First-principles data

compound  symmetry  system  measured  functional  computed Eg^dir [eV]
CuBiF4  R-3m  P = 5 GPa  -  HSE03  2.413
MgZn5Te6  R3  -  -  HSE06@PBE  2.220
MgScSe2I  P2/m  -  -  GW (G₀W₀@PBE)  2.488
cubic BaZrO3  Pm-3m  +2.4% uniaxial strain along [111]  unstrained BaZrO3 (cubic perovskite, Pm-3m): smallest direct gap = 5.3 eV (Gamma-Gamma)  DFT (LDA)  3.209
zinc-blende GaN  -  P = 4.5 GPa  GaN (zincblende, F-43m) at ambient pressure: band gap = 3.3 eV (0 K, direct)  PBE0  3.680
K4HBr3  P4/mmm  -  -  PBE0@PBE  5.470
WS2  P6_3/mmc  P = 3 GPa  WS2 (P63/mmc) at ambient pressure: smallest direct gap = 1.97 eV (spectroscopic ellipsometry)  LDA (VWN)  1.869
CdSeO4  Cmcm  +2.25% uniaxial strain along [100], other dimensions held  -  DFT-PBE  1.978
GeSi2O6  C2  -  -  r2SCAN0  7.846
ordered In0.25Ga0.75Se0.75S0.25  P3m1  +0.5% [0001] uniaxial strain  -  PBE0  2.383
beta-Si3N4  -  under uniaxial strain of +3.6% in the [1-100] direction, other dimensions fixed  unstrained Si3N4 (c (cubic), Fd-3m): band gap = 4.8 eV  GFN1-xTB (tight binding)  4.787
2H-WSe2  -  -3% biaxial strain parallel to (0001)  unstrained WSe2 (P63/mmc): smallest direct gap = 1.69 eV (0 K, reflectance of the A exciton)  PBE+D3(BJ)  1.595